DFT results

Within r²SCAN, Sr3(AsO4)2 (space group R-3m) is found to have a theoretical band-gap energy of 5.03 eV.
Within r²SCAN, YO (space group R-3m) is found to have a theoretical band-gap energy of 0.00 eV.
ullmannite-type IrSbSe (space group P2$_{1}$3, #198) was studied in HSE, where its theoretical band-gap energy equals 1.91 eV.
Within HSE, Ag2CdSiSeS3 (space group Cm) is found to have a theoretical band-gap energy of 1.84 eV.
monoclinic BaPtI$_{6}$ (barium platinum iodide) (space group C2/c, #15) was studied in r²SCAN, where its theoretical band-gap energy equals 1.15 eV.
Measurements on Si3N4 (Fd-3m) find a band gap of 5.05 eV. Within HSE, beta-silicon nitride (space group P6$_{3}$/m, #176) is found to have a theoretical band-gap energy of 5.78 eV.
orthorhombic Cs$_{2}$Bi$_{2}$O$_{5}$ (cesium bismuth oxide) (space group Imma, #74) was studied in HSE (remark: without spin-orbit coupling), where its theoretical band-gap energy equals 0.00 eV.
Hf3ZrN (space group Pm) was studied in r²SCAN, where its theoretical band-gap energy equals 0.00 eV.